Simulation summary

compound; symmetry; case; theory; remark; top optical phonon [cm⁻¹]; experimental value
tetragonal Hf2ZrTiO8; P-42m; -; PBEsol; without LO-TO splitting; 730; -
Ir2NbGe2; I4/mmm; -; PBEsol; without LO-TO splitting; 368; -
monoclinic In4B2N4AsP; Cm; -; PBEsol; without LO-TO splitting; 917; -
trigonal potassium fluorogermanate (K2GeF6); P-3m1; (0001) plane strained biaxially by +2.4%; PBEsol; without LO-TO splitting; 575; unstrained K2GeF6 (P-3m1): highest zone-centre phonon 630 cm⁻¹ (powder, Raman)
willemite-II Si3N4; I-43d; +0.5% biaxial strain in the (001) plane; PBEsol; without LO-TO splitting; 916; unstrained Si3N4 (P63/m): highest zone-centre phonon 1047 cm⁻¹ (Raman)
hexagonal TiGe; P63/mmc; -; PBEsol; without LO-TO splitting; 332; -
MgLi2SiS4; I-42m; -; LDA; without LO-TO splitting; 540; -
monoclinic C4HClN2S2; P21/c; at a pressure of 1.5 GPa; PET-OMat-S+D3(BJ) (machine-learned potential); without LO-TO splitting; 3100; -
triclinic C14H14N4O6; P-1; at a pressure of 6 GPa; PET-OMat-S+D3(BJ) (machine-learned potential); without LO-TO splitting; 3346; -
monoclinic BaAsTe2F; C2/m; -; PET-MAD-S 1.6+D3(BJ) (machine-learned potential); "doubtful: it relaxed to a cell whose proportions differ from the given one's by over 8%; without LO-TO splitting"; 261; -
Nb5Sn3C; P63/mcm; -; SevenNet-0 (machine-learned potential); without LO-TO splitting; 446; -
tetragonal Ag2HgGeS4; I-42m; -; PET-OMAD-S+D3(BJ) (machine-learned potential); without LO-TO splitting; 377; -
Ru2Sn3Pb; Fmm2; -; PET-OMat-S (machine-learned potential); without LO-TO splitting; 203; -
cubic KYHfTiO6; F-43m; -; MACE-MPA-0 (machine-learned potential); without LO-TO splitting; 867; -
trigonal Pb3Zn3S2Se4; P-3m1; -; SevenNet-l3i5 (machine-learned potential); without LO-TO splitting; 234; -
hexagonal Ti2CSb; P63/mmc; -; HSE06; without LO-TO splitting; 608; -
rhombohedral In2SeS; R3m; -; rev-vdW-DF2; without LO-TO splitting; 257; -
Hg3PdGa2Al3; P-62m; -; PET-MAD-S 1.6 (machine-learned potential); without LO-TO splitting; 255; -
triclinic FeNiPt2; P-1; -; PET-OMat-S (machine-learned potential); without LO-TO splitting; 240; -
La4RuNi3; Pmm2; -; r²SCAN; "doubtful: it relaxed to a cell whose proportions differ from the given one's by over 8%; without LO-TO splitting"; 136; -
Li4Au3Sb; I4/mmm; -; r²SCAN; without LO-TO splitting; 372; -
trigonal CaTiSeO6; P312; -; SevenNet-l3i5 (machine-learned potential); without LO-TO splitting; 685; -
tetragonal Rh4Ru5; I4/mmm; -; PET-OMat-S (machine-learned potential); without LO-TO splitting; 240; -
trigonal InAl4BAs6; P3m1; -; PET-MAD-S 1.6 (machine-learned potential); without LO-TO splitting; 624; -
In3IrO6; R-3; -; MACE-MPA-0 (machine-learned potential); without LO-TO splitting; 544; -
1T-manganese ditelluride; -; -; rev-vdW-DF2; without LO-TO splitting; 236; MnTe2 (Pa-3): highest zone-centre phonon 183 cm⁻¹ (single crystal, polarised Raman scattering)
MgCdHg2S4; R3m; -; PET-MAD-S 1.6+D3(BJ) (machine-learned potential); without LO-TO splitting; 366; -
monoclinic MgAg5; C2/m; -; SevenNet-0 (machine-learned potential); without LO-TO splitting; 207; -
hexagonal Rh3GaGe2; P6/mmm; -; MACE-MPA-0 (machine-learned potential); without LO-TO splitting; 246; -
MgPb4S3Se2; I4/mmm; -; PET-OMAD-S (machine-learned potential); without LO-TO splitting; 314; -
orthorhombic NbNi5Mo6; Immm; -; PET-OMat-S (machine-learned potential); without LO-TO splitting; 262; -
rhombohedral In3GaAl3N7; R3m; -; PET-OMAD-S+D3(BJ) (machine-learned potential); without LO-TO splitting; 794; -